Simulation summary

NiSn2 (R-3m), on the lattice of AuSn2 | DFT-LDA (remark: without LO-TO splitting) | highest zone-center phonon frequency 93 cm-1
BeSe (P4/nmm), -1% uniaxial strain along [100] | HSE06+D3 (remark: without LO-TO splitting) | highest zone-center phonon frequency 639 cm-1; vs measured: BeSe (F-43m): highest zone-centre phonon = 501 cm⁻¹ (film, Raman scattering)
triclinic KB3S5 (P1) | r2SCAN meta-GGA | lowest optical phonon at the zone centre (negative if imaginary) 71.33 cm⁻¹
Nb5Ag (Cmmm), +3% uniaxial strain along [100] | r2SCAN meta-GGA | lowest optical phonon at the zone centre (negative if imaginary) 91.13 cm⁻¹
LaNi2B2C (I4/mmm) | HSE06 hybrid DFT | lowest optical phonon at the zone centre (negative if imaginary) 144.5 cm⁻¹
orthorhombic MoNb2TiN4 (Pmm2) | DFT (PBEsol) | bulk modulus 339 GPa
trigonal GaBiAg2O4 (P-3m1) | r2SCAN meta-GGA (remark: without LO-TO splitting) | highest zone-center phonon frequency 635 cm-1
L12 Pt3Fe, +0.8% equibiaxial strain in (001) | HSE06 hybrid DFT (remark: not the ground state) | volume 14.8 Å³/atom; vs measured: unstrained Pt3Fe (Pm-3m): volume = 14.42 Å³/atom (diffraction)
KCaBr3 (Cmcm), -2.25% biaxial strain in the (001) plane | DFT (PBEsol) | volume 30.4 Å³/atom
monoclinic AlAgSeTe (Cc) | r2SCAN meta-GGA | calculated band gap 1.67 eV
orthorhombic La4Se3O4 (Amm2) | PBEsol0 | calculated smallest direct gap 3.044 eV; vs measured: band gap = 1.89 eV (diffuse reflectance)
hexagonal V3Ti2CN4 (P-6m2) | rev-vdW-DF2 | formation energy -1.13 eV/atom